First-principles data

Crystal	Space group	Case	experimental value	Theory	Remark	Result
monoclinic In1 Nb3 O9	P21	-	-	HSE06	-	calculated band gap 4.29 eV
Ca3Zn2Ge3	Cmcm	-	-	r2SCAN	-	density 4.34 g/cm³; energy above competing phases 77 meV/atom; cohesive energy 3.19 eV/atom; states at Fermi level 0.25 per eV per atom
rhombohedral Ba2BiTaO6	-	no spin	Ba2BiTaO6 (R-3): band gap 3.2 eV (film, 40 nm, optical absorption)	r2SCAN	-	calculated least direct gap 2.94 eV
tetragonal Ba1 H8 Mg2 Rh1(112) surface	P42/mmc	-	-	r2SCAN	-	surface energy 0.39 J/m2
Sr2AuSb	Fm-3m	-	-	the RPA on the bulk modulus (on r2SCAN's orbitals)	-	bulk modulus by the RPA 42 GPa
monoclinic Ca2 Ga1 Ge1 N1(11-1) surface	P21/m	-	-	r2SCAN	-	work function 3.26 eV
monoclinic Co2 Sc5	C2/c	-	-	r2SCAN	-	magnetic moment 0.00 μB/atom
wolframite-type ScTaO4	P2/c	-	-	the RPA on formation and cohesion (on r2SCAN's orbitals)	-	cohesive energy by the RPA 7.09 eV per atom; formation energy by the RPA -3.45 eV per atom
monoclinic Mg1 N6 Ti5	C2/m	-	-	PBEsol+DMFT at 600 K, paramagnetic	-	mass enhancement by DMFT 1.18; electronic heat capacity coefficient γ by DMFT, per formula unit 12.2 mJ/(mol K²); instantaneous local moment by DMFT 1.41 μB; lasting local moment by DMFT 0.10 μB; paramagnet's gap by DMFT 0.0 eV
triclinic sodium orthostannate (Na4SnO4)	P-1	-	-	r2SCAN	-	magnetic moment 0.00 μB/atom
rock-salt strontium monoselenide	-	-	-	derived from diffusion Monte Carlo on cohesion (with LDA's fixed nodes) and from the RPA on formation and cohesion (on r2SCAN's orbitals)	-	shortfall of the RPA's cohesive energy 0.17 eV per atom
chalcopyrite cadmium tin diarsenide	-	-	band gap 0.26 eV (chalcopyrite, 298 K)	r2SCAN+rVV10	-	calculated band gap 0.00 eV
monoclinic LiVF5·H2O	C2	-	-	r2SCAN+U	-	density 2.50 g/cm³; energy above competing phases 48 meV/atom
monoclinic Al2 Fe1 Si2	C2/m	-	-	r2SCAN+DMFT at 600 K with a fixed double counting, paramagnetic	-	paramagnet's gap by DMFT 0.0 eV; mass enhancement by DMFT 1.30; electronic heat capacity coefficient γ by DMFT, per formula unit 5.6 mJ/(mol K²); largest instantaneous local moment along one axis by DMFT 1.59 μB; paramagnet's largest lasting local moment along one axis by DMFT 0.20 μB
orthorhombic Ba2 Cu2 O5	Pna21	-	-	r2SCAN+U+rVV10	-	volume 16.2 Å³/atom
CaO	Pm-3m	(310) surface	CaO (Fm-3m): mean surface energy 1.37 J/m² (296 K, surface enthalpy from heat of dissolution of powder, heat of solution calorimetry)	r2SCAN	perhaps lowered by a distortion	surface energy 0.60 J/m2
perovskite TlCrO3	-	-	-	HSE06	-	formation energy -1.43 eV/atom
Li4Ti9O20	I41/a	-	-	r2SCAN+U	-	formation energy -3.10 eV/atom
cubic Co1 Ni1 Sc1 Sn1	F-43m	-	-	r2SCAN	-	volume 15.2 Å³/atom
cubic spinel zinc indate	-	-	-	r2SCAN	-	electronic permittivity by r2SCAN 4.20
tetragonal potassium azide	I4/mcm	-	-	AFQMC on cohesion (with the RPA's size correction)	-	cohesive energy by AFQMC 3.951 eV per atom; share of the cohesive energy that comes from correlation 61 %
K3NaFe2O8	P-3m1	-	-	r2SCAN+U	-	shear modulus 20 GPa; Young's modulus 51 GPa
tetragonal Cu5 Mg1 O8	I-4m2	-	-	PBEsol+DMFT at 600 K, paramagnetic	-	largest instantaneous local moment along one axis by DMFT 1.70 μB; paramagnet's largest lasting local moment along one axis by DMFT 1.61 μB
tetragonal Rb2 Sn1 Te5	I4/mcm	-	-	G₀W₀@r2SCAN, before the exciton	-	calculated band gap by G0W0, before the exciton 1.20 eV
tetragonal copper(II) niobate (CuNb2O6)	P42/mnm	-	-	r2SCAN	-	tensile strain at the peak stress 5 %; ideal tensile strength along c 12.1 GPa
Hf3GeC2	P63/mmc	-	-	r2SCAN	-	calculated band gap 0.00 eV
tetragonal Al4 C2 S1 Se1(101) surface	I-4	-	-	r2SCAN	may be polar	surface energy 1.67 J/m2
cubic Mg4 Se1 Te3	Pm-3m	-	-	diffusion Monte Carlo on cohesion (with LDA's fixed nodes)	-	cohesive energy by diffusion Monte Carlo 3.11 eV per atom
wolframite-type MgWO4	P2/c	-	bulk modulus 160 GPa (wolframite, powder, high-pressure x-ray diffraction)	HSE06	-	bulk modulus in HSE06 146.3 GPa; shear modulus in HSE06 66 GPa; Young's modulus in HSE06 171 GPa
trigonal Ag2 Ca1 Te2	P-3m1	-	-	AFQMC on cohesion (against r2SCAN)	-	correction by AFQMC to the cohesive energy -0.08 eV per atom
tetragonal B1 Cu2 Ga1 S4	I-4	-	-	HSE06	-	calculated least direct gap 3.08 eV
monoclinic As4 Ba3 Si2	C2/c	-	-	AMSET (on r2SCAN's bands)	-	mobility of electrons in the cell 35.7 cm²/(V s); mobility of holes in the cell 4.2 cm²/(V s)